Calculated properties

We ran PET-MAD, on a structure that it relaxed and DFT didn't on a (100) slab of B20 GaPt and found that its O adsorption energy from a machine-learned potential (structure relaxed with the same potential) is 0.61 eV, its ΔE_ads of CO (ML potential for both geometry optimisation and energy) is -1.55 eV and its oxygen adsorption energy minus CO adsorption energy, relaxed and evaluated with a machine-learning interatomic potential is 2.16 eV.
We ran r2SCAN+D4 on ordered AlSe0.5S0.5 (P2/m, #10) and found that its density ρ is 2.90 g/cm^3 and its E_compound − E_competing phases is 37 meV/atom.
When Fe2UGe2 (I4/mmm, #139) is calculated with r²SCAN, the largest atom-resolved magnetic moment is 2.78 Bohr magnetons, the μ_0M_s is 0.34 T, the magnitude of the spin polarization at the Fermi level is 44 % and the magnetic energy difference ΔE = E_other − E_FM (lowest-energy other order) is -29 meV per magnetic atom.
When Rh2Mo4Ba3P6 (I4/mmm, #139) is calculated with PBE, the total magnetic moment per atom is 0.00 μB per atom.
When GaAs with Zn impurities at 10^18.94 cm⁻³, grown at 600 °C under conditions corresponding to 0.55 on a scale from anion-poor (0) to anion-rich (1) is calculated with r2SCAN, the log10 of the p-type carrier density in 1/cm³ is 18.94, the acceptor ionization energy is 0.0222 eV and the supersaturation of the dopant is -0.570 eV.
When LaNbO4 (C2/c) is measured, the density is 5.906 g/cm³ (monoclinic, powder, X-ray density, XRD unit cell). When fergusonite lanthanum niobate (C2/c, #15) is calculated with r2SCAN+rVV10, the density ρ is 5.94 g/cm^3, the E_compound − E_competing phases is -84 meV/atom and the E_coh is 7.20 eV/atom.
We ran r²SCAN on Al12CaSi4O27 (P-3, #147) and found that its theoretical energy band gap is 6.45 eV.
When structure no. 282661 of silicon after addition of 1 oxygen and 2 hydrogen and removal of 1 silicon atom(s) is calculated with PBEsol, the energy relative to the starting structure is -0.68 eV.
We ran r²SCAN on InIrSc (Pnma, #62) and found that its cell volume per atom is 19.4 Å^3/atom.
When Au3Pd2Sm (R3m, #160) is calculated with LDA, the cell volume per atom is 17.8 Å^3/atom.
As measured, BeLiN (P21/c) has a volume of 8.58 Å³/atom (diffraction). We ran r²SCAN on BeLiN (P21/c, #14) and found that its cell volume per atom is 7.9 Å^3/atom.
We ran PBE hop and exchange barriers with kinetic Monte Carlo on the Pd/Rh(100) system at a growth temperature of 600 K and a deposition flux of 7 monolayers/s and found that its atoms embedded in the seed layer by exchange is 0.0 %.
We ran r2SCAN+rVV10 on PdRuY2 (Fm-3m, #225) and found that its formation energy per atom is -0.61 eV/atom.
We ran r2SCAN+rVV10 on the (100) surface of W2O5Cl2 (Fmm2) and found that its ionization potential (semilocal DFT) is 8.35 eV and its electron affinity at the semilocal level is 5.94 eV.
When Cu: the Cu(111) surface with 3 O added, structure c70007 is calculated with r²SCAN, the energy relative to the starting structure is -0.40 eV.
We ran RPBE on the Ir/Rh(111) surface strained by −1% and found that its centre of gravity of the d band is -2.21 eV, its energy of the most favorable exchange with the second layer is -0.07 eV and its residual of OH from the linear scaling relationship (LSR) is 0.15 eV.
We ran r²SCAN on Zr2Hf (Cmcm, #63) and found that its density ρ is 8.64 g/cm^3, its E_compound − E_competing phases is 42 meV/atom, its E_coh is 5.90 eV/atom and its total DOS at the Fermi energy is 0.74 per eV per atom.
We ran r2SCAN+rVV10 on Ba11Te9F4 (R-3m, #166) and found that its density ρ is 5.08 g/cm^3 and its E_coh is 4.68 eV/atom.
We ran r²SCAN on 3R-RhCuO2 and found that its theoretical smallest valence-to-conduction band separation at the same k-point is 1.47 eV.
We ran PBE on the (210) surface of B2 CoAl (Pm-3m) (no spin) and found that its E_surf is 2.52 J/m².
When MgTe with Li impurities at 10^17.62 cm⁻³, grown at 1000 °C under conditions corresponding to 0.95 on a scale from anion-poor (0) to anion-rich (1) is calculated with HSE (33% exact exchange) defect and phase energies in mass action, the log₁₀ of the solubility C_sol in cm⁻³ is 21.20 and the supersaturation of the dopant is -0.745 eV.
When Gd3O4Br (R-3m) is calculated with BEEF-vdW, with faces that a learned potential relaxed and DFT didn't, the 5 nm particle formation energy from slabs optimized with a machine learning potential rather than DFT is -3.127 eV/atom.
We ran PBE on SrAgGe (P63/mmc) and found that its cell volume per atom is 26.4 Å^3/atom.
When BaLiHTe (P3m1, #156) (compare: mixture) is calculated with PBEsol, the V_PBEsol is 22.53 Å^3/atom and the formation energy calculated with the PBEsol functional is -1.127 eV/atom.
When H at an interstitial site (H_i) in half-Heusler SnPtZr is calculated with the study of a defect (r2SCAN+rVV10, against HSE06's band edges), the mid-gap defect formation energy in the most favourable chemical-potential limit is 1.55 eV and the formation energy of interstitial H⁺ with the Fermi level at the valence band maximum is 0.89 eV.
When CdCs2SiO4 (I-4, #82) is calculated with r²SCAN, the formation energy per atom is -2.17 eV/atom.
When Li on Zn's site in ZnBeS2 (I-42d) is calculated with r2SCAN, against HSE06's band edges, the acceptor level above the VBM is 0.46 eV and the ionization energy of the deepest defect level, measured from the nearer band edge is 0.46 eV.
We ran r²SCAN on TaCo2Ni (C2/m) and found that its theoretical energy band gap is 0.00 eV.
Experimentally, Ca4SiN4 (P21/c) has a volume of 15.05 Å³/atom (293 K, diffraction). We ran r²SCAN on Ca4SiN4 (P-43n, #218) (non-spin-polarized) and found that its cell volume per atom is 14.0 Å^3/atom.
When PtBaP (P-6m2, #187) is calculated with r²SCAN, the cell volume per atom is 24.2 Å^3/atom.
When Pb3Br2F4 (P-3m1, #164) is calculated with HSE06+D3, the formation energy per atom is -1.88 eV/atom.
When MgInCl3 (Pnma) is calculated with r2SCAN+rVV10, the total magnetic moment per atom is 0.00 μB per atom.